At the rVV10 level, Hf2TiS2Se4 [P3m1, No. 156] (under biaxial strain of -4.5% in the (0001) plane) (remark: without LO-TO splitting) shows a highest phonon wavenumber at q = 0 (without LO–TO splitting) of 335 cm^-1.
According to r2SCAN, BaSr2ZnSi2O8 [P-3m1, No. 164] (remark: without LO-TO splitting) has a highest phonon wavenumber at q = 0 (without LO–TO splitting) of 1014 cm^-1.
At the HSE03 level, Ba3Ca3Bi2SbH3 [R32, No. 155] (remark: without LO-TO splitting) shows a highest phonon wavenumber at q = 0 (without LO–TO splitting) of 772 cm^-1.
According to HISS, NaAlSe2 [C2/c, No. 15] (under biaxial strain of -1.6% in the (001) plane) (remark: without LO-TO splitting) has a highest phonon wavenumber at q = 0 (without LO–TO splitting) of 436 cm^-1.
Experiment gives SiSe2 (bulk chain structure of edge-sharing tetrahedra, Ibam) a highest zone-centre phonon of 515 cm⁻¹ (Raman). At the MACE-MPA-0 (machine-learned potential) level, SiSe2 [Fdd2, No. 43] (remark: without LO-TO splitting) shows a highest phonon wavenumber at q = 0 (without LO–TO splitting) of 421 cm^-1.
According to r2SCAN, SnSi3 [P-3m1] (+4.5% uniaxial strain along [0001]) (remark: without LO-TO splitting) has a highest phonon wavenumber at q = 0 (without LO–TO splitting) of 445 cm^-1.
According to r2SCAN, CsCdClBr2 [P21/m] (remark: without LO-TO splitting) has a highest phonon wavenumber at q = 0 (without LO–TO splitting) of 253 cm^-1.
At the PET-OMat-S (machine-learned potential) level, VMo5 [Cmmm, No. 65] (remark: without LO-TO splitting) shows a highest phonon wavenumber at q = 0 (without LO–TO splitting) of 276 cm^-1.
Measurements on unstrained InSe (P63/mmc) find a highest zone-centre phonon of 226.7 cm⁻¹ (single crystal, Raman). According to PET-OMAD-S+D3(BJ) (machine-learned potential), beta-InSe (uniaxially strained by +1% along [11-20]) (remark: without LO-TO splitting) has a highest phonon wavenumber at q = 0 (without LO–TO splitting) of 228 cm^-1.
At the r2SCAN level, Zn2Pb3Te5 [I-4m2, No. 119] (remark: without LO-TO splitting) shows a highest phonon wavenumber at q = 0 (without LO–TO splitting) of 168 cm^-1.
At the PET-OMAD-S (machine-learned potential) level, RbScO2 [P63/mmc] (-1% uniaxial strain along [1-100]) (remark: without LO-TO splitting) shows a highest phonon wavenumber at q = 0 (without LO–TO splitting) of 598 cm^-1.
According to r2SCAN+D3(BJ), HgHBr [P1, No. 1] (remark: doubtful; without LO-TO splitting) has a highest phonon wavenumber at q = 0 (without LO–TO splitting) of 4375 cm^-1.
In the lab, NiSi (Pnma) shows a highest zone-centre phonon of 398 cm⁻¹ (film, Raman scattering at room temperature). At the HSE06 level, NiSi [Pmmn, No. 59] (remark: without LO-TO splitting) shows a highest phonon wavenumber at q = 0 (without LO–TO splitting) of 420 cm^-1.
At the LDA level, SiB6 [Pm-3m, No. 221] (remark: without LO-TO splitting) shows a highest phonon wavenumber at q = 0 (without LO–TO splitting) of 1338 cm^-1.
According to SevenNet-l3i5 (machine-learned potential), ZrOsSn [P-62m] (remark: without LO-TO splitting) has a highest phonon wavenumber at q = 0 (without LO–TO splitting) of 248 cm^-1.
According to PBEsol, Mg2GeSe4 [Fd-3m, No. 227] (remark: without LO-TO splitting) has a highest phonon wavenumber at q = 0 (without LO–TO splitting) of 307 cm^-1.
According to vdW-DF2, In3Al2AsSb4 [R3m] (+2% biaxial strain in the (10-10) plane) (remark: without LO-TO splitting) has a highest phonon wavenumber at q = 0 (without LO–TO splitting) of 298 cm^-1.
At the r2SCAN level, AlHfBi [P4/nmm, No. 129] (remark: without LO-TO splitting) shows a highest phonon wavenumber at q = 0 (without LO–TO splitting) of 268 cm^-1.
According to r2SCAN, NbSi2 [Cmcm] (+2.4% biaxial strain in the (001) plane, other dimensions held) (remark: without LO-TO splitting) has a highest phonon wavenumber at q = 0 (without LO–TO splitting) of 416 cm^-1.
At the PET-OMat-S (machine-learned potential) level, NiCo2Si2 [P3m1, No. 156] (remark: without LO-TO splitting) shows a highest phonon wavenumber at q = 0 (without LO–TO splitting) of 460 cm^-1.
According to r2SCAN, CdZnTe2 [Pmm2, No. 25] (remark: without LO-TO splitting) has a highest phonon wavenumber at q = 0 (without LO–TO splitting) of 188 cm^-1.
According to Stillinger-Weber (force field), Hg4STe3 [R3m] (remark: without LO-TO splitting) has a highest phonon wavenumber at q = 0 (without LO–TO splitting) of 315 cm^-1.
At the LDA level, Ge3C [R3m, No. 160] (remark: without LO-TO splitting) shows a highest phonon wavenumber at q = 0 (without LO–TO splitting) of 636 cm^-1.
In experiments on unstrained PbO2 (P42/mnm), the highest zone-centre phonon is 653 cm⁻¹ (Raman). At the PBEsol level, β-PbO2 [P42/mnm] (+1.5% biaxial strain in the (110) plane, other dimensions held) (remark: without LO-TO splitting) shows a highest phonon wavenumber at q = 0 (without LO–TO splitting) of 584 cm^-1.